Simulation summary

[DFT-r2SCAN] HfScTa2Ga2 in Imma, no. 74: mean density of states in a window of roughly ±0.4 eV centred on EF = 0.682 states/eV per atom, highest phonon frequency at q = 0 for the cell used in the calculation = 236.3 cm⁻¹
[rVV10] MoPbO2 in C2/m, no. 12: mean density of states in a window of roughly ±0.4 eV centred on EF = 0.541 states/eV per atom, polycrystalline shear modulus in the Voigt-Reuss-Hill approximation = 21.46 GPa, modulus of elasticity (Hill average) = 59.71 GPa, highest phonon frequency at q = 0 for the cell used in the calculation = 438.9 cm⁻¹, maximum atom-resolved spin moment = 1.625 μB, polycrystalline Poisson's ratio ν (Hill average) = 0.391
[DSH] RbAgSc2S4 in P-6m2: theoretical min. direct gap = 3.962 eV
[DFT-PBEsol] W2CuPt in P4/mmm, no. 123: cell volume per atom = 14.4 Å³ per atom
[rVV10] ZrPt2S4Se2 in Cm, no. 8 (remark: doubtful: the cells may differ in a second way, such as a distortion that only some of them made, so their differences needn't come from the stated change): electron band mass = 0.67 m_e
[DFT-PBEsol] AgBaAs in P-6m2, no. 187: E_form = -0.79 eV per atom
[DFT-r2SCAN] Cu3AlS4 in I-42m, no. 121, +2.25% strain applied along the [001] axis: mean strain normal to the load axis = -0.930 %
[optB86b-vdW] LuAl in Pm-3m, no. 221, +0.8% strain applied along the [001] axis: cell volume per atom = 21.2 Å³ per atom
[TPSSh] ScGa2AlN4 in P2/m, no. 10, keeping the ScIn2AlN4 lattice: theoretical electronic band gap = 1.53 eV
[DFT-r2SCAN] YPdCu2 in Fm-3m: cell volume per atom = 16.4 Å³ per atom
[PET-OMat-S (machine-learned potential)] Pt2Al3 in I4/mmm, no. 139: cell volume per atom = 15.1 Å³ per atom
[DFT-r2SCAN] MgGa2SeS2Te in P1, no. 1: highest phonon frequency at q = 0 for the cell used in the calculation = 336.9 cm⁻¹, ΔH_mix relative to MgGa2Se3Te (P1) and MgGa2S3Te (P1) = 1.206 meV per atom
[DFT-PBEsol] Ta3NbV2C6 in P4mm, no. 99: E_form = -0.58 eV per atom
[DFT-r2SCAN] KAgH2F4 in I422, no. 97: cell volume per atom = 12.0 Å³ per atom
[DFT-HSE06] ZnHfO3 in Amm2, no. 38: theoretical min. direct gap = 4.449 eV
[DFT-r2SCAN] GaS in Pnnm, no. 58: cell volume per atom = 22.8 Å³ per atom; vs experimental value: GaS (P63/mmc): volume 21.57 Å³/atom (diffraction)
[DFT-PBEsol] Ti2VPd3Ge3 in Amm2, no. 38 (remark: not the ground state; doubtful): lowest optical phonon frequency at Γ (imaginary shown as negative) = 95.71 cm⁻¹, e-ph coupling constant = 0.299, mean free path le of conduction electrons at 300 K = 2.406 nm
[CHGNet 0.3.0 (machine-learned potential)] hcp Mg in P63/mmc: cell volume per atom = 22.8 Å³ per atom; vs experimental value: volume 23.24 Å³/atom (diffraction)
[optB88-vdW] ZrAuCl6 in P-1, -3% biaxial strain in the (010) plane, other dimensions held: mean density of states in a window of roughly ±0.2 eV centred on EF = 0.561 states/eV per atom, ΔE vs. the undeformed cell = 12.93 meV per atom, mean biaxial stress (tension positive) = -3.037 GPa
[DFT-HSE06] MgNbSb in P4/nmm, no. 129 (remark: doubtful: the cell is unstable against strain in DFT): single-crystal elastic constant C11 = 103.6 GPa, single-crystal elastic constant C12 = 122.7 GPa, single-crystal elastic constant C13 = 46.74 GPa, single-crystal elastic constant C33 = 186.7 GPa, single-crystal elastic constant C44 = 39.20 GPa
[DFT-PBEsol] La6IrO12 in R-3, +2.4% uniaxial strain along [0001]: lowest optical phonon frequency at Γ (imaginary shown as negative) = 83.91 cm⁻¹
[DFT-HSE06] RaBe2P2 in I4/mmm, no. 139: theoretical electronic band gap = 0.95 eV
[optB86b-vdW] Mg2Pb2PAs3 in C2: cell volume per atom = 28.9 Å³ per atom
[SG4] NbPt in Pmma, no. 51, -1.6% strain applied along the [001] axis (remark: without LO-TO splitting): ω_max(Γ) = 228 cm⁻¹